rSCAN run on rock-salt tin monoselenide [Fm-3m], Bi_Sn, 25% Bi substitution finished: calculated largest E_g near the Fermi energy = 0.316 eV, calculated gap between the highest occupied and lowest unoccupied levels = 0.000 eV; vs lab value: undoped SnSe (orthorhombic GeS type, Pnma): band gap = 0.9 eV
r2SCAN run on YLuSiGeO7 [P1] finished: calculated VBM–CBM gap = 4.97 eV